First-principles data

At the PBEsol level, Pd (Fm-3m) (-1.6% uniaxial strain along [111]) shows a calculated electronic band gap of 0.00 eV. When unstrained Pd (Fm-3m) is measured, the band gap is 0 eV (a metal, no gap). According to HSE06, KLi2F3 (Immm) (under biaxial strain of +0.8% in the (010) plane) has a unit cell dimension a of 3.502 Å, a b-axis lattice constant of 4.023 Å, a lattice parameter c of 9.997 Å, a mass density of 2.594 g/cm3, a mean distance to the closest neighbouring atom of 2.050 Å and a distance from potassium to the closest atom in its first coordination shell of 2.667 Å. According to MS0, TiNbMoSi (P4mm) has an atomic volume of 15.6 Å^3/atom. At the r2SCAN level, AlNO4 (P21) shows an atomic volume of 11.1 Å^3/atom. At the DD-r2SCANH level, AuPS2 (Pm) (ε_biax = +2% in the (100) plane, all other strains zero) shows a calculated electronic band gap of 1.70 eV. According to HSE06, MgLaCuGa (F-43m) has a B0 of 59 GPa. According to HSE06, InVO4 (I41/a) has a lowest Γ-point phonon frequency excluding acoustic modes (imaginary reported as negative) of 112.9 cm^-1. According to PBEsol, Li4Sr3Sn2N6 (C2/m) has a CBM effective mass of 0.23 m₀. According to HSE06, Au (ε = +3% along [001], all other strain components zero) has a density of states within about 0.2 eV of the Fermi energy of 0.239 states/eV per atom, an average Fermi velocity of 16.21 10⁵ m/s, an E_strain of 7.869 meV atom⁻¹ and a uniaxial tensile stress (negative in compression) of 4.375 GPa. At the r2SCAN+D3(BJ) level, Hf2SnPtSe8 (P2/m) (under uniaxial strain of +2.4% in the [100] direction) shows a distance from Se to its farthest first-shell neighbor of 2.735 Å and an average transverse strain of -0.762 %. According to HSE06, CdHg2ZnS4 (Cm) (under uniaxial strain of -1% in the [100] direction) has a distance from Cd to its farthest first-shell neighbor of 2.538 Å and an average transverse strain of 0.311 %. According to PBEsol, Ga4SnO8 (C2/m) (remark: without LO-TO splitting) has a highest-frequency Γ mode without LO–TO splitting of 748 cm^-1. At the PBEsol level, Al6P5As (P-4m2) (-0.8% uniaxial strain along [001]) shows a lowest Γ-point phonon frequency excluding acoustic modes (imaginary reported as negative) of 76.79 cm^-1, an average κL at room temperature of 41.84 W/(m·K), a phonon thermal conductivity κph in the plane normal to c at room temperature of 48.13 W/(m·K), a c-axis phonon thermal conductivity κph at room temperature of 29.26 W/(m·K) and a mean phonon thermal conductivity κph at room temperature, excluding phonon-isotope scattering of 41.84 W/(m·K). At the PBEsol level, SrRhGa (P4/nmm) (ε_biax = +1.5% in the (001) plane, all other strains zero) shows a density of states within about 0.2 eV of the Fermi energy of 0.287 states/eV per atom, an E_strain of 4.665 meV atom⁻¹ and a mean in-plane stress σ∥ (positive = tensile) of 2.133 GPa. According to PET-OMat-S (machine-learned potential), BaAgAuSiSe4 (C2) has an atomic volume of 28.0 Å^3/atom. According to PET-MAD-S 1.6 (machine-learned potential), LaYAgCu (P4mm) has a ΔEf of -0.22 eV/atom. According to HSE06+BSE, hexagonal LiO (P63/mmc) has an Eb (lowest direct exciton) of 2.542 eV and an EX (lowest bright state) of 3.565 eV. At the PBEsol level, Hf3ZrTa2Nb2Ge4 (C2) shows an atomic volume of 17.9 Å^3/atom. According to PBEsol, La2AgIn3 (P3m1) has a density of states within about 0.2 eV of the Fermi energy of 0.269 states/eV per atom, a Voigt–Reuss–Hill shear modulus of 36.09 GPa, a Young's modulus (Voigt–Reuss–Hill average) of 90.47 GPa, an elastic tensor component C11 of 117.4 GPa, an elastic tensor component C12 of 54.09 GPa and an elastic tensor component C13 of 37.85 GPa. According to PET-MAD-S 1.6 (machine-learned potential), LiAsF6 (Fm-3m) has a ΔEf of -2.58 eV/atom. At the HSE06 level, NaLi3Be2TeS3 (Cm) shows a calculated electronic band gap of 4.04 eV. At the r2SCAN level, Ag2CdI4 (P-42m) shows a lowest Γ-point phonon frequency excluding acoustic modes (imaginary reported as negative) of 24.97 cm^-1, an average ε∞ of 4.324, a long-wavelength index of refraction (isotropic average) of 2.079 and a linear birefringence (e-ray index minus o-ray index) of 0.008. According to HSE12+SOC, TaNb3C2As2 (P3m1) (on the lattice of TaNb3C2P2) has a density of states within about 0.2 eV of the Fermi energy of 0.240 states/eV per atom. According to r2SCAN+D3(BJ), Na2ThBr6 (P-31m) has an atomic volume of 33.0 Å^3/atom. At the LDA level, RuCu2 (I4/mmm) shows a calculated electronic band gap of 0.00 eV. According to SevenNet-l3i5 (machine-learned potential), ScIrCo4 (F-43m) has a vL (polycrystal) of 5.101 km s⁻¹, a polycrystalline shear wave velocity of 2.673 km s⁻¹ and a ΘD (elastic) of 378.4 K. According to TM, CsCN (Pmmn) has a CBM effective mass of 0.91 m₀. At the PET-OMat-S (machine-learned potential) level, Ta4CuGa (I422) shows an atomic volume of 16.6 Å^3/atom. At the LDA level, Hf3As4 (I-43d) (remark: doubtful: it includes the strain energy of another functional's geometry) shows a ΔEf of -0.86 eV/atom. According to PET-OMAD-S (machine-learned potential), Zn3Al2 (I4/mmm) has an atomic volume of 15.0 Å^3/atom. According to PET-OMAD-S (machine-learned potential), L12 TaRh3 (under uniaxial strain of -2.4% in the [110] direction) has an atomic volume of 14.0 Å^3/atom. In the lab, unstrained TaRh3 (Pm-3m) shows a volume of 14.38 Å³/atom (diffraction). According to PBEsol+SOC, SmNi2P2 (Fmmm) has a calculated electronic band gap of 0.00 eV.